Formula, Symmetry, Case, Theory, Remark, Result, experiment
V3SeI7, P3m1, -, r2SCAN+rVV10, -, formation energy -0.71 eV/atom, -
carbonyl sulfide, "R3m, No. 160", -, rev-vdW-DF2, -, crystal density 1.57 g/cc; decomposition energy (negative if stable) 160 meV atom⁻¹, -
rubidium germanium bromide, "P2_12_12_1, No. 19", -, r2SCAN+rVV10, -, calculated band-gap energy 3.15 eV, RbGeBr3 (perovskite): band gap = 2.74 eV
LiMn3O6, "C2/m, No. 12", -, r2SCAN+U, -, formation energy -1.96 eV/atom, -
Ba3H4Cl, "R3, No. 146", -, r2SCAN+rVV10, the magnetic order is undecided, largest atom-resolved magnetic moment 0.03 μB; saturation magnetization 0.06 T; absolute spin polarisation at the Fermi level 68 %; min(E_non-FM) − EFM 3.4 meV per magnetic atom, -
CrNbVO6, "P-42_1m, No. 113", -, r2SCAN+U, -, formation energy -2.65 eV/atom, -
MgCrN2, "R-3m, No. 166", -, DFT (r2SCAN), -, largest atom-resolved magnetic moment 2.00 μB; saturation magnetization 0.63 T; absolute spin polarisation at the Fermi level 100 %; min(E_non-FM) − EFM 37 meV per magnetic atom, -
AgMg2AlS4, "Pmn2_1, No. 31", -, hybrid DFT (HSE06), -, calculated direct band gap 3.88 eV, -
Gd2CF2, "P-3m1, No. 164", -, r2SCAN+rVV10, -, largest atom-resolved magnetic moment 6.91 μB; saturation magnetization 0.00 T; min(E_non-FM) − EFM -4 meV per magnetic atom, -
HgAuI3, "Cc, No. 9", -, r2SCAN+rVV10, -, crystal density 7.01 g/cc; decomposition energy (negative if stable) 45 meV atom⁻¹; cohesive energy per atom 1.95 eV/atom, -
GdLuOsPt, "F-43m, No. 216", -, DFT (r2SCAN), -, V/N 19.9 Å³ per atom, -
ordered Cs1.5Li2.5Ge, "P-3m1, No. 164", -, DFT (r2SCAN), -, crystal density 2.66 g/cc; decomposition energy (negative if stable) 135 meV atom⁻¹; cohesive energy per atom 1.91 eV/atom; Fermi-level density of states 0.76 per eV per atom, -
Na2MnS3, "C2/m, No. 12", -, DFT (r2SCAN), -, V/N 18.8 Å³ per atom, -
V3Re5B4, "P1, No. 1", -, DFT (r2SCAN), -, bulk modulus B0 347 GPa, -
BaSr2SiO5, "I4/mcm, No. 140", -, DFT (r2SCAN), -, bulk modulus B0 94 GPa, -
lead hexafluorozirconate, "Pmma, No. 51", -, r2SCAN+rVV10, -, magnetization M 0.00 μ_B/atom, -
Ag2O3, Fdd2, -, DFT (PBE), -, bulk modulus B0 71 GPa, -
CeIrSi2, "Cmcm, No. 63", -, DFT (r2SCAN), -, largest atom-resolved magnetic moment 0.67 μB; saturation magnetization 0.00 T; absolute spin polarisation at the Fermi level 0.0 %; min(E_non-FM) − EFM -5 meV per magnetic atom, -
Hg3Se2Br2, "I2_13, No. 199", -, hybrid DFT (HSE06), -, calculated band-gap energy 2.63 eV, Hg3Se2Br2 (phase not stated): band gap = 2.22 eV
Cs2CdTe2, "Cmc2_1, No. 36", -, DFT (PBE), -, formation energy -0.84 eV/atom, -
CdPt3O6, "Cmmm, No. 65", -, DFT (r2SCAN), -, formation energy -0.84 eV/atom, -
Li2Ba2LaN3, "P3m1, No. 156", -, DFT (r2SCAN), -, crystal density 4.70 g/cc; cohesive energy per atom 3.92 eV/atom; Fermi-level density of states 0.37 per eV per atom, -
BaOs4B4, "P4_2/n, No. 86", -, DFT (r2SCAN), -, V/N 13.3 Å³ per atom, -
VReBr2Cl4, "C2/m, No. 12", -, r2SCAN+U, -, crystal density 4.01 g/cc; decomposition energy (negative if stable) 29 meV atom⁻¹, -
Tl2AlF4, "I4/mmm, No. 139", -, DFT (r2SCAN), -, magnetization M 0.00 μ_B/atom, -
Sb3AsS6, "Pmc2_1, No. 26", -, r2SCAN+D4, -, crystal density 4.33 g/cc; decomposition energy (negative if stable) 21 meV atom⁻¹, -
NaLi2AsO4, "I-42m, No. 121", -, DFT (r2SCAN), -, formation energy -2.02 eV/atom, -
SrHgCd, "P-6m2, No. 187", -, DFT (r2SCAN), -, crystal density 7.65 g/cc; decomposition energy (negative if stable) -4 meV atom⁻¹; cohesive energy per atom 1.58 eV/atom; Fermi-level density of states 0.62 per eV per atom, -
ErCrO4, "I4_1/a, No. 88", -, r2SCAN+U, -, bulk modulus B0 166 GPa, -
Na5Mn6Pd12O36, "Cm, No. 8", -, r2SCAN+U, the magnetic order is undecided, largest atom-resolved magnetic moment 3.40 μB; saturation magnetization 0.02 T; min(E_non-FM) − EFM -12 meV per magnetic atom, -
half-Heusler LuPtSb, F-43m, -, r2SCAN+rVV10, -, bulk modulus B0 120 GPa, -
B19 nitinol, "Pmma, No. 51", spin-restricted, DFT (r2SCAN), -, formation energy -0.38 eV/atom, "TiNi (Pm-3m): formation enthalpy = -62.19 kJ/mol, or -0.3223 eV/atom (solution calorimetry in liquid Al)"